Computed values

According to HSE06, rhombohedral AgGaSe₂ in R3̄m, rhombohedral has a calculated band gap of 0.8 eV. In experiments on AgGaSe2 (I-42d), the band gap is 1.8 eV (powder, optical band gap).
At the sX-LDA level, antifluorite K₂O shows a calculated smallest direct gap of 3.191 eV.
At the r2SCAN level, rhombohedral WSi₄C₅ in R3m, rhombohedral shows a volume of 11 Å³/atom.
At the HSE06 level, orthorhombic PbZrO₃ in Amm2, orthorhombic shows a longest distance from Pb to its first shell of neighbours of 2.641 Å.
According to HSE06, orthorhombic Hf₃ZrC₃N in Amm2, orthorhombic (remark: doubtful: it includes the strain energy of another functional's geometry) has a formation energy of -1.3 eV/atom.
At the r2SCAN+rVV10 level, trigonal Ga₂B₂N₃As in P3m1, trigonal (at 6 GPa) shows a density of states within about 0.2 eV of the Fermi level of 0.221 states/eV per atom.
According to MACE-MPA-0 (machine-learned potential), KBa2BiO5 in Immm (-0.5% biaxial strain in the (010) plane) has an energy relative to the unstrained cell of 0.456 meV/atom and a mean in-plane stress, positive in tension of -0.739 GPa.
According to r2SCAN, CoAuSn6 in R-3 has a volume of 24 Å³/atom.
At the LAK level, orthorhombic ZrRuSi in Pnma, orthorhombic shows a density of states within about 0.4 eV of the Fermi level of 0.393 states/eV per atom.
At the rSCAN level, TiSn in P63/mmc shows a volume of 27 Å³/atom.
At the MS1 level, triclinic C₂₂H₂F₁₀O₂S₃ in P1̄, triclinic shows a hole mass (harmonic mean over directions) of 6.781 m_e.
At the r2SCAN level, YRuIr in Imma (-3.6% biaxial strain in the (001) plane) shows a volume of 17 Å³/atom.